Computed values

formula	symmetry	case	expt.	method	remark	mean atomic volume [Å³ per atom]
tetragonal ordered ZnSe0.5S0.5	P-4m2	-	-	GGA-PBEsol	-	20.8
zinc-blende copper monochloride	-	uniaxial strain ∥ [001]: +2%	unstrained CuCl (F-43m): volume 19.90 Å³/atom (diffraction)	GGA-PBEsol	-	18.6
rhombohedral elemental bismuth	-	-	volume 35.39 Å³/atom (diffraction)	r²SCAN	-	36.7
tetragonal Ga2PN	P-4m2	at p = 8 GPa	-	PBE+D4	-	14.6
rhombohedral ordered Mg0.4Zn0.6O	R3m	at p = 4 GPa	-	rigid-ion Morse (force field)	-	11.5
orthorhombic BaTiO3 (barium titanium oxide)	Amm2	-	volume 12.87 Å³/atom (diffraction)	GGA-PBEsol	-	12.8
orthorhombic ordered SnS0.5Se0.5	Pmn2_1	-	-	rVV10	-	27.4
tetragonal ordered Na0.8Li0.2F	I4/mmm	-1% (001) biaxial strain	-	PET-MAD-S 1.6 (machine-learned potential)	-	11.3
orthorhombic La4BiSb	Cmmm	-	-	GGA-PBE	-	33.7
tetragonal ordered Sn0.5Ge0.5	I-4m2	uniaxial strain ∥ [110]: +1%	-	GGA-PBEsol	-	22.7
orthorhombic ordered Al0.25Ga0.75N	Pmm2	-	-	PBE+D3(BJ)	-	12.6
hexagonal Pd6Ge2Si	P-6	-	-	r²SCAN	-	14.8
Ta5Nb2Ru7	P4/mmm	+3% biaxial strain in the (001) plane	-	MACE-MPA-0 (machine-learned potential)	-	16.5
trigonal Li3Cu3PAs	P3m1	uniaxial strain ∥ [1-100]: +2%	-	PET-OMat-S (machine-learned potential)	-	13.9
L12-ordered Fe3Pd	-	P = 3 GPa, initial structure Pm-3m	Fe3Pd (Pm-3m) at ambient pressure: volume 13.91 Å³/atom (diffraction)	MACE-MPA-0 (machine-learned potential)	-	12.7
orthorhombic CoVTe4	Cmmm	-	-	PW91	-	24.7
orthorhombic Ba2CrSi2O8	Pba2	-	-	PBE+U	-	14.9
tetragonal Ba3ZrTi2O9	P4mm	at p = 5 GPa	-	rigid-ion Morse (force field)	-	13.2
hexagonal NaBeSb	P6_3/mmc	-	volume 23.10 Å³/atom (diffraction)	SevenNet-0+D3(BJ) (machine-learned potential)	-	22.0
orthorhombic TiSi3O8	Cmmm	-1.6% (100) biaxial strain	-	GGA-PBEsol	-	8.3
orthorhombic BiSbN2Cl2	Cmmm	-	-	SevenNet-l3i5 (machine-learned potential)	-	19.5
orthorhombic Pb4C3Ge	Amm2	-	-	r²SCAN	-	21.9
TiSiS4	P2	-	-	GGA-PBE	-	31.5
monoclinic SnZrS2Se2	P2/m	-	-	rev-vdW-DF2	-	24.8
orthorhombic In2BiBr	Imm2	+1.5% (001) biaxial strain	-	PET-OMat-S (machine-learned potential)	doubtful: it relaxed to a cell whose proportions differ from the given one's by over 8%	32.9
hexagonal SrScCu10	P6/mmm	at p = 16 GPa	-	GGA-PBE	-	13.4
Li2AuGa	F-43m	at 10 GPa	Li2AuGa (F-43m) at ambient pressure: volume 14.81 Å³/atom (diffraction)	MS2	-	12.9
tetragonal Ca2ZnMoO6	I4/m	-	-	GGA-PBEsol	-	11.6
InBNAs	P-6m2	-	-	PBE+D4	-	17.9
triclinic Al5GaAs4Sb2	P1	-1% (100) biaxial strain	-	CHGNet 0.3.0 (machine-learned potential)	-	25.3
tetragonal PbTi2SnO6	P4/mmm	-	-	GGA-PBE	-	12.4
monoclinic ordered Zr0.25Ti0.75N	C2/m	uniaxial strain ∥ [001]: -0.75%	-	WC	-	10.0